cubic La₃InC in #221
functional: DFT-r2SCAN
volume per atom: 29 Å3/atom

2H-CuScO₂ in #194
functional: DFT-r2SCAN
average Bader volume of Cu: 16.3 Å³
average Bader volume of Sc: 8.4 Å³
average Bader volume of O: 13.1 Å³

cubic TaMnCoAl in #216
functional: DFT-r2SCAN
m*_DOS (electrons): 3.1 m_e
effective density of states for electrons at room temperature: 1.4e+20 per cm³
splitting between the lowest and second-lowest conduction bands: 0.14 eV
effective mass of holes: 0.95 m_e
m_dh*: 1.8 m_e
effective density of states in the valence band at room temperature: 6e+19 per cm³

rhombohedral Ba₂CoB₆O₁₂ in #148
functional: r2SCAN+U
5p-projected electron count per Ba site in the occupied bands: 5.9
VBM-referenced center of mass of the occupied Ba 5p partial DOS: -11.13 eV
3d-projected electron count per Co site in the occupied bands: 7.2
VBM-referenced center of mass of the occupied Co 3d partial DOS: -2.18 eV
2p-projected electron count per B site in the occupied bands: 1.1
VBM-referenced center of mass of the occupied B 2p partial DOS: -5.98 eV

Sr2Mg4AgAu3 in P-4m2
functional: DFT-r2SCAN
interband ε_2 at 0.5 eV: 95
interband ε_2 at 0.75 eV: 57
interband ε_2 at 1 eV: 44
interband ε_2 at 1.25 eV: 25
interband ε_2 at 1.5 eV: 15
interband ε_2 at 2 eV: 9.7

orthorhombic RhZn₃ in #59
functional: DFT-r2SCAN
4d-projected electron count per Rh site in the occupied bands: 8.9
mean energy of the filled rhodium 4d states measured from the Fermi level: -2.51 eV
3d-projected electron count per Zn site in the occupied bands: 10
mean energy of the filled zinc 3d states measured from the Fermi level: -7.63 eV

TaOsTe4 in Pmn21
functional: r2SCAN+rVV10
average net Bader charge per Os atom: -0.36 e
average net Bader charge per Ta atom: 1.40 e
average net Bader charge per Te atom: -0.26 e

monoclinic RbV₂Br₆ in #12
functional: r2SCAN+U+rVV10
relative change in magnetic moment per unit volumetric strain, (dM/M)/(dV/V): 0.05
bulk modulus −V(∂P/∂V): 17.0 GPa

monoclinic K₃YSb₂Te₆ in #12, Mössbauer hyperfine parameters of 121Sb
functional: r2SCAN+rVV10
Sb isomer shift relative to InSb: -7.24 mm/s
e²qQ for Sb: 0.47 mm/s
principal component of the electric field gradient at the antimony site: -1.08 ×10²¹ V/m²
EFG asymmetry parameter η at the Sb site: 0.02

tetragonal Tb₅Rh₄Ge₁₀ in #127
functional: DFT-r2SCAN
5d-projected electron count per Tb site in the occupied bands: 2.2
mean energy of the filled terbium 5d states measured from the Fermi level: -2.77 eV
4d-projected electron count per Rh site in the occupied bands: 8.3
mean energy of the filled rhodium 4d states measured from the Fermi level: -3.01 eV
4s-projected electron count per Ge site in the occupied bands: 1.4
mean energy of the filled germanium 4s states measured from the Fermi level: -8.79 eV

orthorhombic LaGe₅ in #71
functional: DFT-r2SCAN
Ge–Ge nearest-neighbor distance: 2.50 Å
shortest La–Ge bond length: 3.17 Å

SrTcO3 in Pm-3m
functional: DFT-r2SCAN
maximum spin moment within an atomic sphere: 1.46 μ_B
measured: SrTcO3 (Pnma): ordered moment 2.13 μB (for Tc, at a low temperature)

Zr3Cu2Zn7 in R-3m
functional: DFT-r2SCAN
(ρλ)_max (worst transport axis): 18.7 ×10⁻¹⁶ Ω m²
spin polarisation of the current: -1 %

rhombohedral AcOF in #166
functional: DFT-r2SCAN
formation enthalpy: -4.1 eV per atom

Ta3Mo4 in R-3m
functional: DFT-r2SCAN
single-crystal elastic constant C11: 382 GPa
single-crystal elastic constant C12: 172 GPa
single-crystal elastic constant C13: 190 GPa
single-crystal elastic constant C33: 346 GPa
single-crystal elastic constant C44: 128 GPa
single-crystal elastic constant C14: -23.9 GPa

tetragonal Rh₃Zn₅ in #139
functional: DFT-r2SCAN
formation enthalpy: -0.4 eV per atom

monoclinic CsBe₂Cl₅ in #5
functional: r2SCAN+rVV10
energy offset between the first and second valence bands: 0.00 eV

orthorhombic Sc₅Au₆Al in #71
functional: DFT-r2SCAN
DOS at E_F with SOC: 0.54 per eV per atom

orthorhombic Rh₇Sn₃B₂ in #65
functional: DFT-r2SCAN
orbital-resolved DOS at E_F for Rh 4d (eV⁻¹ per Rh atom): 0.49
orbital-resolved DOS at E_F for Sn 5s (eV⁻¹ per Sn atom): 0.025
orbital-resolved DOS at E_F for Sn 5p (eV⁻¹ per Sn atom): 0.12
orbital-resolved DOS at E_F for B 2p (eV⁻¹ per B atom): 0.021

Fr2NaYbAt6 in Fm-3m
functional: r2SCAN+rVV10
5d-projected electron count per Yb site in the occupied bands: 1.9
mean energy of the filled ytterbium 5d states measured from the Fermi level: -3.51 eV
4f-projected electron count per Yb site in the occupied bands: 13.3
mean energy of the filled ytterbium 4f states measured from the Fermi level: -1.05 eV
6p-projected electron count per At site in the occupied bands: 5.5
mean energy of the filled astatine 6p states measured from the Fermi level: -1.24 eV

monoclinic CaFe₂I₈ in #12
functional: r2SCAN+U+rVV10
ΔE to next VB (same spin): 0.01 eV

Sr2YCu2CoO7 in Ima2
functional: r2SCAN+U
ΔE to next VB (same spin): 0.00 eV

LaZn4 in Cmcm
functional: DFT-r2SCAN
average net Bader charge per La atom: 1.50 e
average net Bader charge per Zn atom: -0.38 e

monoclinic ZrTa₂Nb₆ in #12
functional: DFT-r2SCAN
formation enthalpy: 0.0 eV per atom